Simulation summary

r2SCAN+rVV10 predicts that InGe2SbTe5 in P3m1 has a transport spin polarization (negative if minority spins dominate) of 0.00 %, a vF (rms) of 2.87 10⁵ m/s, a smallest unscreened plasma frequency for any polarisation direction of 1.48 eV, a ρλ product of 59.3 10⁻¹⁶ Ω m², a resistivity times electron mean free path along the axis where the product is smallest of 57.2 10⁻¹⁶ Ω m² and a product of bulk resistivity and mean free path along the least favourable axis of 64.1 10⁻¹⁶ Ω m². r2SCAN, from the elastic constants gives La3BiO6 in Cmcm a polycrystalline longitudinal sound velocity of 4.27 km/s, a shear-wave speed in the polycrystal of 2.35 km/s and a θD from the elastic constants Cij of 288 K. r2SCAN meta-GGA gives the (10-17) ScInS3 surface in R3c (remark: may be polar) an E_surf of 0.6 J/m^2. Boltzmann equation in r2SCAN predicts that chalcopyrite CuAlSe2 in I-42d (temperature: 300) has a Tr(κL)/3 at room temperature from DFT (r2SCAN) and the Boltzmann transport equation of 5.73 W/(m K), a κ_lat along the lowest-conductivity axis (T = 300 K, r²SCAN) of 5.54 W/(m K), a ratio of maximum to minimum directional lattice thermal conductivity at room temperature from the Boltzmann transport equation with the r2SCAN functional of 1.10, an average phonon linewidth-to-frequency ratio at room temperature from the Boltzmann transport equation with r2SCAN of 1.75 % and a fraction of the phonon thermal conductivity carried by interband tunneling at room temperature (r2SCAN BTE) of 1.96 %. r2SCAN+rVV10 predicts that AgGa3As2Te2 in P-4m2 has a bulk elastic modulus of 60 GPa. DFT (PBEsol) predicts that Sr2Ni10H in Cmmm has an average transport spin polarization P (phonon scattering only) of 19 %, a maximum spin polarization of the phonon-limited current over all directions of 21 %, a magnitude of the mean spin polarization P of the phonon-limited conductivity of 19 % and a phonon-limited resistivity along the most conductive direction at room temperature of 37.00 μΩ·cm. AMSET without the carriers' screening of phonons (r2SCAN's bands fitted to HSE06's, with spin-orbit coupling) gives In2Se3 in Cc (temperature: 600, bands: hse06, carriers: holes, doping: 19) a S (AMSET, p = 10¹⁹ cm⁻³, T = 600 K) of 389 μV K⁻¹, a (S²σ)_max for hole doping (AMSET, T = 600 K) of 3.3 μW/(cm K²), a peak thermoelectric power factor (PF) for holes along the most favorable axis calculated with AMSET at 600 K of 6.9 μW/(cm K²), a best-to-worst-axis S²σ ratio at 600 K from AMSET, at the hole concentration that maximises the best-axis S²σ of 6.4 and a figure of merit zT at 600 K and optimal hole doping, using an assumed value of κl of 0.18. r2SCAN+rVV10 gives Ca3Sb2O in Cmcm a spectral width of the transparent region above the lowest plasmon frequency of 0.13 eV, a width of the hyperbolic energy window of 2.24 eV, a CIE 1976 a,b chroma of 22, a lightness L* of 69, a redness (a*) of -6 and a b* component in CIE L*a*b* color space of 21. DFT (PBEsol) predicts that Heusler Cu2ZrIn has a ρ_calc of 8.67 g cm⁻³, an energy above the lowest-energy combination of other phases of -27 meV/atom and a Fermi-level density of states of 0.33 per eV per atom. r2SCAN meta-GGA predicts that Y2SbTe in R-3m has a bulk elastic modulus of 63 GPa. DD-r2SCANH with spin-orbit coupling predicts that RbLiZnO2 in I-4m2 has a computed electronic band gap of 5.6 eV. r2SCAN meta-GGA gives MgGa5 in P-62m a V/N of 18 Å3/atom. r2SCAN meta-GGA predicts that pyrochlore Tm2Mn2O7 has a G-modulus of 128 GPa and a Young's modulus of 323 GPa. AMSET without the carriers' screening of phonons (r2SCAN's bands fitted to HSE06's, with spin-orbit coupling) predicts that Sc2SeS2 in Fddd (temperature: 600, bands: hse06, carriers: electrons, doping: 19) has an AMSET thermopower at n = 10¹⁹ cm⁻³ and T = 600 K of -384 μV K⁻¹, a (S²σ)_max (n-type, T = 600 K, AMSET) of 11.8 μW/(cm K²), an n-type PF_max at 600 K (AMSET, best axis) of 14.2 μW/(cm K²), an n-type power factor anisotropy at 600 K (AMSET, best-axis peak over worst-axis value at the same doping) of 1.4 and a peak n-type ZT at 600 K with an assumed lattice thermal conductivity of 0.50. r2SCAN meta-GGA predicts that Zr5Sn3O in P6_3/mcm has a G-modulus of 67 GPa and a Young's modulus of 172 GPa. r2SCAN meta-GGA predicts that Ni7Si3 in C2/m has a phonon-limited resistivity along the most conductive direction at room temperature of 18.23 μΩ·cm. r2SCAN+rVV10 predicts that the (010) MgZn3O4 surface in Pmn2_1 has an E_surf of 1.3 J/m^2. Boltzmann equation in the hybrid HSE06 gives 3R-CuFeO2 (remark: without scattering by spins) a ratio of κL along the most conductive direction to that along the least conductive at room temperature (Boltzmann transport, HSE06) of 2.03, a κL along the lowest-κ direction at room temperature (HSE06, BTE) of 17.87 W/(m K) and a mean phonon thermal conductivity at room temperature from Boltzmann transport with the HSE06 hybrid functional of 24.00 W/(m K). In experiments on it, the thermal conductivity is 8.6 W/(m K) (301 K). derived from AMSET without the carriers' screening of phonons (r2SCAN's bands fitted to HSE06's, with spin-orbit coupling), and from the phonons' Boltzmann equation (r2SCAN) gives BiAlTeO6 in P312 an n-type zT_max at 900 K with κ_lat extrapolated from 300 K of 0.0941. r2SCAN meta-GGA gives Zn3BeS4 in I-42m (temperature: 300) a max. principal κL (300 K, BTE, r2SCAN) of 19.73 W/(m K), a mean κ_lat at room temperature with no phonon–isotope scattering (r2SCAN phonon BTE) of 20.13 W/(m K), a four-phonon contribution to the total scattering rate of heat-carrying phonons at room temperature (BTE, r2SCAN) of 9.2 %, a κ-weighted median phonon MFP (r2SCAN, BTE, 300 K) of 249.4 nm, a κL along a at room temperature (BTE, r2SCAN) of 18.52 W/(m K) and a component of the lattice thermal conductivity tensor along b at room temperature (DFT-r2SCAN, BTE) of 18.52 W/(m K). r2SCAN meta-GGA predicts that Sr2CaSbO6 in P21/c has a transport spin polarization (negative if minority spins dominate) of -100 %, a smallest unscreened plasma frequency for any polarisation direction of 0.48 eV, a largest plasma energy ħω_p along any direction of 0.73 eV, a ρλ product of 104.8 10⁻¹⁶ Ω m², a resistivity times electron mean free path along the axis where the product is smallest of 79.7 10⁻¹⁶ Ω m² and a product of bulk resistivity and mean free path along the least favourable axis of 156.8 10⁻¹⁶ Ω m². r2SCAN+rVV10 predicts that Th2Cu2Sn in Cmmm has a net spin moment of 0.0 μ_B/atom. r2SCAN meta-GGA gives Rb2Au4Cd5 in Fmmm a bulk elastic modulus of 31 GPa. r2SCAN meta-GGA gives Ho3Ni6In2 in Im-3m an enthalpy of formation of -0.4 eV atom⁻¹. Boltzmann equation in r2SCAN+rVV10 gives CdBr2 in P6_3mc a fraction of the phonon thermal conductivity carried by interband tunneling at room temperature (r2SCAN BTE) of 5.92 %, a ratio of maximum to minimum directional lattice thermal conductivity at room temperature from the Boltzmann transport equation with the r2SCAN functional of 3.63, a minimum principal component of κph(300 K) from the BTE at the r²SCAN level of 0.64 W/(m K), an average phonon linewidth-to-frequency ratio at room temperature from the Boltzmann transport equation with r2SCAN of 4.44 %, a Tr(κL)/3 at room temperature from DFT (r2SCAN) and the Boltzmann transport equation of 1.77 W/(m K) and a direction-averaged lattice thermal conductivity κL for 20 nm grains at room temperature from dispersion-corrected r2SCAN of 0.991 W/(m K). HSE06 hybrid DFT predicts that NaLiAs2S4 in P1 has a computed electronic band gap of 2.0 eV. r2SCAN+rVV10 predicts that Ag3TiTe4 in P-43m has a ρ_calc of 5.72 g cm⁻³, an energy above the lowest-energy combination of other phases of 82 meV/atom, a cohesive energy of the solid of 3.33 eV atom⁻¹ and a Fermi-level density of states of 1.02 per eV per atom. r2SCAN's bands fitted to HSE06's (with spin-orbit coupling) gives CaCdSeS in P3m1 an Eg of the adopted band structure in HSE06 with spin-orbit interaction of 1.65 eV. HSE06 hybrid DFT predicts that Li2Si2O5 in Pbcn has an enthalpy of formation of -2.7 eV atom⁻¹. Measurements on Li2Si2O5 (Ccc2) find a formation enthalpy of -2560 kJ/mol, or -2.948 eV/atom (powder, 298.15 K, hydrofluoric acid solution calorimetry). r2SCAN meta-GGA predicts that Be2SnSiP4 in I-4 has a max. principal κL (300 K, BTE, r2SCAN) of 46.24 W/(m K). r2SCAN meta-GGA gives Ca2ScNi7P3 in I-4m2 a lowest principal value of ρe-ph at room temperature from r2SCAN with any correction for spin-orbit interaction of 29.50 μΩ·cm. r2SCAN meta-GGA gives Ba3Ag8 in C2/m a ρ_calc of 7.00 g cm⁻³, an energy above the lowest-energy combination of other phases of 29 meV/atom, a cohesive energy of the solid of 2.86 eV atom⁻¹ and a Fermi-level density of states of 0.34 per eV per atom.